{"compound": "MnPt7", "space_group": "No. 139", "system": "+0.75% axial strain in the [001] direction", "method": "SOGGA11", "density of states within about 0.4 eV of the Fermi level [states/eV per atom]": 1.121, "largest spin moment on one atom [μB]": 3.839}
{"compound": "ordered Ta2.5Nb2.5Mn", "space_group": "No. 47", "method": "DFT (LDA)", "density of states within about 0.4 eV of the Fermi level [states/eV per atom]": 1.047}
{"compound": "HfMn2Ga5", "space_group": "No. 139", "system": "ferromagnetic (100) planes stacked antiferromagnetically", "method": "DFT-PBEsol", "density of states within about 0.4 eV of the Fermi level [states/eV per atom]": 0.693, "largest spin moment on one atom [μB]": 2.332, "energy relative to the ferromagnetic start [meV per Mn atom]": 233.6}
{"compound": "Ti3Ni4", "space_group": "R-3", "method": "DFT-PBEsol", "density of states within about 0.4 eV of the Fermi level [states/eV per atom]": 0.895}
{"compound": "L10 PtCo", "space_group": "P4/mmm", "method": "SCAN", "remark": "not the ground state", "density of states within about 0.4 eV of the Fermi level [states/eV per atom]": 0.645, "largest spin moment on one atom [μB]": 2.114, "lab value": "ordered moment = 1.7 μB (for Co, on a powder)"}
{"compound": "UOsB4", "space_group": "Cmmm", "method": "DFT (LDA)", "remark": "doubtful: the average over energy may be far from the value at the Fermi level itself, and can even change the other way", "density of states within about 0.4 eV of the Fermi level [states/eV per atom]": 0.891}
{"compound": "Cu9In2Ge", "space_group": "No. 123", "method": "optB88-vdW", "density of states within about 0.4 eV of the Fermi level [states/eV per atom]": 0.304}
{"compound": "ScTi5Fe4Cu2", "space_group": "No. 139", "method": "TM", "remark": "doubtful: the average over energy may be far from the value at the Fermi level itself, and can even change the other way", "density of states within about 0.4 eV of the Fermi level [states/eV per atom]": 0.713}
{"compound": "Mg4Cd2STe5", "space_group": "No. 156", "method": "DFT-PBEsol", "density of states within about 0.4 eV of the Fermi level [states/eV per atom]": 0.156}
{"compound": "Mg8Cu5AuGe2", "space_group": "No. 12", "system": "at a pressure of 8 GPa", "method": "DFT (r2SCAN)", "density of states within about 0.4 eV of the Fermi level [states/eV per atom]": 0.253}
{"compound": "TaNiPt", "space_group": "C2/m", "system": "at 3 GPa", "method": "MS2", "remark": "doubtful: the average over energy may be far from the value at the Fermi level itself, and can even change the other way", "density of states within about 0.4 eV of the Fermi level [states/eV per atom]": 0.461}
{"compound": "Zr2OsCo", "space_group": "R-3m", "system": "-3% biaxial strain in the (110) plane", "method": "hybrid DFT (HSE06)", "remark": "not the ground state", "density of states within about 0.4 eV of the Fermi level [states/eV per atom]": 0.396, "largest spin moment on one atom [μB]": 1.846, "energy relative to the unstrained cell [meV/atom]": 32.48, "mean in-plane stress, positive in tension [GPa]": -10.46}
{"compound": "Pt4Se", "space_group": "No. 114", "method": "DFT (LDA)", "density of states within about 0.4 eV of the Fermi level [states/eV per atom]": 0.626}
{"compound": "Pb7SiC4", "space_group": "No. 156", "method": "SCAN+rVV10", "density of states within about 0.4 eV of the Fermi level [states/eV per atom]": 0.296}
{"compound": "In3Al3P5Sb", "space_group": "No. 156", "method": "DFT (r2SCAN)", "density of states within about 0.4 eV of the Fermi level [states/eV per atom]": 0.067}
{"compound": "FePb4", "space_group": "No. 124", "method": "rVV10", "remark": "doubtful", "density of states within about 0.4 eV of the Fermi level [states/eV per atom]": 0.718}
{"compound": "SrRuNi3O8", "space_group": "No. 166", "method": "DFT (r2SCAN)", "density of states within about 0.4 eV of the Fermi level [states/eV per atom]": 0.315, "spin polarisation near the Fermi level [%]": 29.96, "largest spin moment on one atom [μB]": 1.926}
{"compound": "Sc3Ag2Cu", "space_group": "P-3m1", "method": "hybrid DFT (HSE06)", "density of states within about 0.4 eV of the Fermi level [states/eV per atom]": 0.584}
{"compound": "Fe3CoPd2Ni6", "space_group": "No. 99", "method": "TM", "density of states within about 0.4 eV of the Fermi level [states/eV per atom]": 0.762, "spin polarisation near the Fermi level [%]": -56.36, "largest spin moment on one atom [μB]": 3.024}
{"compound": "ZrNbCu2Sn4", "space_group": "No. 8", "system": "at a pressure of 16 GPa", "method": "hybrid DFT (HSE06)", "density of states within about 0.4 eV of the Fermi level [states/eV per atom]": 0.224}
{"compound": "Rh5Co", "space_group": "No. 123", "system": "uniaxially strained by -3% along [001], zero transverse strain", "method": "DFT-PBEsol", "density of states within about 0.4 eV of the Fermi level [states/eV per atom]": 1.338, "largest spin moment on one atom [μB]": 1.477, "energy relative to the unstrained cell [meV/atom]": 15.95, "uniaxial stress, positive in tension [GPa]": -13.53}
{"compound": "TiCoSi", "space_group": "No. 62", "method": "DFT (r2SCAN)", "density of states within about 0.4 eV of the Fermi level [states/eV per atom]": 0.711}
{"compound": "Ta2RuPt", "space_group": "No. 65", "system": "in the unit cell of V2RuPt", "method": "DFT-PBEsol", "density of states within about 0.4 eV of the Fermi level [states/eV per atom]": 0.566}
{"compound": "In8Ge3", "space_group": "No. 12", "system": "(001) biaxial strain, ε = +1.2%", "method": "vdW-DF-C09", "remark": "doubtful", "density of states within about 0.4 eV of the Fermi level [states/eV per atom]": 0.441}
{"compound": "HfPdAgAl", "space_group": "No. 216", "method": "DFT (LDA)", "density of states within about 0.4 eV of the Fermi level [states/eV per atom]": 0.426}
{"compound": "CeNiAlGa3", "space_group": "No. 63", "system": "in the unit cell of CeNiAlSi3", "method": "DFT (LDA)", "density of states within about 0.4 eV of the Fermi level [states/eV per atom]": 1.266}
{"compound": "Ca3Ni8In", "space_group": "No. 160", "system": "at a pressure of 10 GPa", "method": "SG4", "density of states within about 0.4 eV of the Fermi level [states/eV per atom]": 0.780}
{"compound": "Si3C2Ge", "space_group": "Cm", "system": "+0.75% biaxial strain in the (001) plane", "method": "DFT-PBEsol", "density of states within about 0.4 eV of the Fermi level [states/eV per atom]": 0.138, "energy relative to the unstrained cell [meV/atom]": 1.044, "mean in-plane stress, positive in tension [GPa]": 1.915}
{"compound": "KV2S2O", "space_group": "No. 123", "system": "(001) biaxial strain, ε = +0.8%", "method": "DFT-PBEsol", "density of states within about 0.4 eV of the Fermi level [states/eV per atom]": 0.355, "largest spin moment on one atom [μB]": 1.347, "energy relative to the unstrained cell [meV/atom]": 1.883, "mean in-plane stress, positive in tension [GPa]": 2.154}
{"compound": "Zr2MnCu", "space_group": "No. 71", "system": "(001) biaxial strain, ε = -1.5%", "method": "DFT (r2SCAN)", "density of states within about 0.4 eV of the Fermi level [states/eV per atom]": 0.766, "energy relative to the unstrained cell [meV/atom]": 5.188, "mean in-plane stress, positive in tension [GPa]": -3.017}
{"compound": "Co8Pd3", "space_group": "No. 12", "method": "DFT-PBEsol", "density of states within about 0.4 eV of the Fermi level [states/eV per atom]": 1.057, "spin polarisation near the Fermi level [%]": -68.37, "largest spin moment on one atom [μB]": 1.754}
{"compound": "Ta2Sn3Te10", "space_group": "P-3m1", "system": "+1% biaxial strain in the (0001) plane", "method": "DFT (LDA)", "density of states within about 0.4 eV of the Fermi level [states/eV per atom]": 0.587}